Calculated properties

Sm2SiCl2 [P-3m1] | r2SCAN+rVV10 | average volume per atom 27.3 Å3/atom
CsK2CuF6 [P21/c] | r2SCAN meta-GGA | average volume per atom 17.8 Å3/atom
La2CoMnO6 (lanthanum cobalt manganese oxide) [C2/m] | r2SCAN+U | average volume per atom 11.8 Å3/atom
Na2ZrSn3Se6 [C2/m] | r2SCAN+rVV10 | average volume per atom 25.6 Å3/atom
GeNF [Cmc21] | r2SCAN+rVV10 | average volume per atom 12.6 Å3/atom
TlBiCdSe3 [P21/m] | r2SCAN+rVV10 | average volume per atom 29.7 Å3/atom
AuGe12Si16P3 [P1] | r2SCAN meta-GGA | average volume per atom 20.9 Å3/atom
Ca2Sc3Sb4 [P21/c] | r2SCAN+rVV10 | average volume per atom 25.7 Å3/atom
Ni5Pd2Pt2 [C2/m] | r2SCAN meta-GGA | average volume per atom 12.8 Å3/atom
LaF3 (lanthanum trifluoride) [Pnma] | r2SCAN meta-GGA | average volume per atom 14.3 Å3/atom; vs experimental value: LaF3 (P-3c1): volume = 13.69 Å³/atom (diffraction)
Ca5Ag2 [C2/c] | r2SCAN meta-GGA | average volume per atom 33.3 Å3/atom
Fr2SnTe2Se [C2/m] | r2SCAN+rVV10 | average volume per atom 45.8 Å3/atom
Ba2Cu2SbO6 [C2/m] | r2SCAN+U | average volume per atom 14.7 Å3/atom
CsRbMoSeS2 [C2/m] | r2SCAN+rVV10 | average volume per atom 33.1 Å3/atom
Hf2ZrCo4Si4 [Immm] | r2SCAN meta-GGA | average volume per atom 13.8 Å3/atom
MgZr2Rh2 [P4/mbm] | r2SCAN meta-GGA | average volume per atom 18.7 Å3/atom
Sc3MgIn4 [I4/mmm] | r2SCAN meta-GGA | average volume per atom 22.1 Å3/atom
KPb(CO3)2 [C2/c] | r2SCAN meta-GGA | average volume per atom 14.4 Å3/atom
PuBr2F4 [P-1] | r2SCAN+rVV10 | average volume per atom 20.8 Å3/atom
KAs4O6(N3) [P6/mmm] | r2SCAN meta-GGA | average volume per atom 16.2 Å3/atom
Au3In2Sb2 [C2/m] | r2SCAN meta-GGA | average volume per atom 24.1 Å3/atom
La3Pd2Au9 [Immm] | r2SCAN meta-GGA | average volume per atom 21.4 Å3/atom
Rb2PoS3 [P21/c] | r2SCAN+rVV10 | average volume per atom 34.2 Å3/atom
Y4CoSb [P21/m] | r2SCAN meta-GGA | average volume per atom 26.8 Å3/atom
Ti5RuRh4 [P4/mmm] | r2SCAN meta-GGA | average volume per atom 14.7 Å3/atom
K2NiFe(CN)6 [Fm-3m] | r2SCAN meta-GGA | average volume per atom 16.4 Å3/atom; vs experimental value: volume = 15.44 Å³/atom (diffraction)
Ba7H12F2 [P-6] | r2SCAN meta-GGA | average volume per atom 18.2 Å3/atom
NbNiRh [Amm2] | r2SCAN meta-GGA | average volume per atom 14.0 Å3/atom
CaNi2Ga2 [P4/nmm] | r2SCAN meta-GGA | average volume per atom 16.4 Å3/atom
AgBiIn4Se8 [R3m] | r2SCAN+rVV10 | average volume per atom 27.1 Å3/atom
Y4GeSiS2 [I-4m2] | r2SCAN meta-GGA | average volume per atom 23.4 Å3/atom
Sb2(PO4)3 [R-3] | r2SCAN meta-GGA | average volume per atom 13.6 Å3/atom; vs experimental value: Sb2(PO4)3 (P21/c): volume = 12.75 Å³/atom (293 K, diffraction)